| formula | symmetry | system | theory | remark | result | experiment |
|---|---|---|---|---|---|---|
| CuPtF6 | P-1 | - | r²SCAN | - | largest atomic spin magnetic moment 0.782 Bohr magnetons | - |
| Ba3NiN2O | P4/mmm | P-for-N substitution, 1 of 8 replaced | r²SCAN | - | largest atomic spin magnetic moment 1.098 Bohr magnetons | - |
| AgP2VS6 | - | 2D slab | r2SCAN+D3(BJ)-ATM | not the ground state | largest atomic spin magnetic moment 1.853 Bohr magnetons | - |
| NiC4N2H8O4 | C2/m | - | r²SCAN | - | largest atomic spin magnetic moment 1.677 Bohr magnetons | - |
| Rb2RhF6 | P-3m1 | (11-20) surface, 5.9 Å film | r2SCAN+D3(BJ) | - | largest atomic spin magnetic moment 0.624 Bohr magnetons | - |
| V3O7 | Pmmn | - | BEEF-vdW | - | largest atomic spin magnetic moment 0.507 Bohr magnetons | - |
| CuC4N6 | P42/mnm | - | HSE06 | - | largest atomic spin magnetic moment 0.769 Bohr magnetons; median photon energy hν for optical transitions 9.459 eV | CuC4N6 (Pnnm): ordered moment = 1.05 μB (powder, for Cu) |
| MnGa2O4 | C2/m | - | HSE06 | not the ground state | largest atomic spin magnetic moment 4.434 Bohr magnetons | MnGa2O4 (cubic, Fd-3m): ordered moment = 3.6 μB (for Mn, 4.2 K) |
| CaNiO3(100) slab | I4/mcm | 5.0 Å thick | HSE06 | - | largest atomic spin magnetic moment 0.689 Bohr magnetons | - |
| NaFeF3 | Pnma | (100) surface, 11.3 Å film | HSE06 | - | largest atomic spin magnetic moment 3.590 Bohr magnetons | - |
| BaCuCoF6 | C2 | - | r²SCAN | - | largest atomic spin magnetic moment 2.835 Bohr magnetons | - |
| Ba2CoB2O6(010) slab | C2/m | 7.9 Å thick | PBEsol+U | not the ground state | largest atomic spin magnetic moment 2.742 Bohr magnetons | - |
| Ba3NiO5 | I4/mcm | - | HISS | - | largest atomic spin magnetic moment 2.140 Bohr magnetons | - |
| inverse Heusler Fe2CoGe | - | - | PBEsol | - | largest atomic spin magnetic moment 2.670 Bohr magnetons | - |
| VSe2 | R3m | - | r2SCAN-L | - | largest atomic spin magnetic moment 1.036 Bohr magnetons | - |
| ScAgH4Cr2O10 | P-1 | neutral interstitial H, supercell size: 36 atoms | PBEsol | doubtful: differences from other cells or methods may come from unequal k-meshes, smearings or other settings | largest atomic spin magnetic moment 0.685 Bohr magnetons | - |
| AmI2 | P21/c | - | HSE06 | - | largest atomic spin magnetic moment 6.918 Bohr magnetons | - |
| BaFe2P2O8 | R-3 | - | vdW-DF-cx | - | largest atomic spin magnetic moment 3.558 Bohr magnetons | ordered moment = 5 μB (for Fe, powder neutron diffraction) |
| Y2NiF8 | C2/m | (110) surface, 16.5 Å film | r²SCAN | - | largest atomic spin magnetic moment 1.753 Bohr magnetons | - |
| Cs2CuMnCl6(100) slab | I4/mmm | 10.8 Å thick | HSE06 | - | largest atomic spin magnetic moment 4.462 Bohr magnetons | - |
| MgNiO2 | Pmmm | - | LDA | - | largest atomic spin magnetic moment 1.215 Bohr magnetons | - |
| SrMn2F6(010) slab | C2/m | 4.1 Å thick | HSEsol | not the ground state | largest atomic spin magnetic moment 4.285 Bohr magnetons | - |
| CrMn3Te8 | R-3m | - | HSE03 | - | largest atomic spin magnetic moment 4.008 Bohr magnetons | - |
| LiMnSb | P4/nmm | - | optB88-vdW | - | largest atomic spin magnetic moment 3.829 Bohr magnetons | - |